1. wurtzite GaP (P6_3mc): GLLB-SC (remark: doubtful) electron effective mass m* 0.20 m₀; vs expt.: GaP (F-43m): electron mass = 0.25 m_e (n-type, cyclotron mass, B along [100], pulsed-field cyclotron resonance)
2. InSbSTe2, atomically thin sheet, cell parameters taken from BiSbSTe2: HSEsol (remark: doubtful) ionisation energy 6.0 eV
3. MnSbSe2I (C2/m), magnetic ordering: ferromagnetic: DFT-LDA magnetization M 1.0 μ_B/atom
4. wurtzite MgO (P6_3mc): GGA-PBEsol (remark: doubtful; without LO-TO splitting) highest Γ-point phonon frequency 526 cm^-1; vs expt.: MgO (rocksalt, Fm-3m): highest zone-centre phonon = 396.5 cm⁻¹ (single crystal, 295 K, infrared reflectance)
5. In3AlN4 (Pm): GGA-PBEsol aggregate compressional wave velocity VP 6.110 km/s, transverse elastic wave velocity in the polycrystal 3.203 km/s, elastic-constant Debye temperature TD 441.7 K
6. GeSi7 (I-42m), cell parameters taken from SnSi7: GGA-PBE computed bandgap energy 0.6 eV
7. In4N3Cl3 (Cm), -1% biaxial strain in the (001) plane: revPBE+D3(BJ) computed bandgap energy 0.2 eV
8. FeO (Fm-3m), -1% biaxial strain in the (001) plane: DFT-LDA magnetization M 1.8 μ_B/atom
9. ZrGe4SiN8 (R3m): PET-OMAD-S (machine-learned potential) arithmetic mean of the Voigt and Reuss shear moduli 118.2 GPa, Young's modulus E in the Hill approximation 303.8 GPa, elastic stiffness constant C11 427.9 GPa, elastic stiffness constant C12 155.8 GPa, elastic stiffness constant C13 124.3 GPa, elastic stiffness constant C33 454.3 GPa
10. L12 Pd3Fe: GGA-PBEsol near-Fermi-level density of states (DOS, window half-width ≈ 0.2 eV) 0.940 states/eV per atom, average Fermi velocity 2.724 10⁵ m/s, spin polarization near EF -51.14 %, arithmetic mean of the Voigt and Reuss shear moduli 78.74 GPa, Young's modulus E in the Hill approximation 208.8 GPa, elastic stiffness constant C11 264.3 GPa; vs expt.: C11 = 206 GPa (L12 ordered (Cu3Au type), 80 K)
11. strontium tin titanium oxide (Sr3SnTi2O9) (P4/mmm): GGA-PBE electron effective mass m* 0.65 m₀
12. CuAu-ordered Ga2AsSb (P-4m2), +2.4% biaxial strain in the (001) plane: GGA-PBEsol (remark: without LO-TO splitting) highest Γ-point phonon frequency 237 cm^-1
13. ScTaO2Te2 (P3m1): PBE+D3(BJ) atomic volume 19 A^3/atom
14. lead lanthanum scandium oxide (PbLaScO4) (I4mm), uniaxial strain ε = +1.5% along [001]: GGA-PBE computed bandgap energy 2.0 eV
15. strontium zirconium titanium oxide (Sr4ZrTi3O12) (Pmmm), at 6 gigapascals: HSE06 hybrid DFT computed bandgap energy 3.6 eV
16. Ti (Fm-3m): GGA-PBE bulk modulus B 108 GPa; vs expt.: Ti (P63/mmc): bulk modulus = 107.7 GPa (293 K)
17. barium strontium mercury arsenide (BaSrHgAs2) (P3m1): GGA-PBE arithmetic mean of the Voigt and Reuss shear moduli 16.05 GPa, Young's modulus E in the Hill approximation 41.62 GPa, elastic stiffness constant C11 66.88 GPa, elastic stiffness constant C12 33.93 GPa, elastic stiffness constant C13 23.46 GPa, elastic stiffness constant C33 34.95 GPa
18. molybdenum nickel phosphide (Mo2Ni3P) (P6_3/mmc), -2.25% equibiaxial strain in (10-10): r2SCAN meta-GGA near-Fermi-level density of states (DOS, window half-width ≈ 0.4 eV) 0.777 states/eV per atom
19. lanthanum ruthenium indium oxide (La2RuInO6) (I4/m): r2SCAN meta-GGA magnetization M 0.1 μ_B/atom
20. calcium manganese vanadium oxide (Ca3MnVO6) (R-3c): PBE+U maximum local spin moment 4.540 μB
21. CoAsP (P2_1), -2.4% equibiaxial strain in (001): GGA-PBE longest P bond length in the first coordination shell 2.415 angstrom
22. CuGaPCl (I2_12_12_1), +2% equibiaxial strain in (100): GGA-PBEsol strain energy Es 2.112 meV atom⁻¹, mean biaxial stress (tension positive) 1.405 GPa
23. NaAsTe2 (P4/mbm), at 4.5 gigapascals: GGA-PBEsol atomic volume 23 A^3/atom
24. zinc tin antimonide (ZnSnSb2) (I-42d), uniaxial strain ∥ [001]: +1.6%, transverse dimensions constant: BLYP+D3 (remark: doubtful: the differences between the cells may be largely numerical noise or rounding; without LO-TO splitting) highest Γ-point phonon frequency 199 cm^-1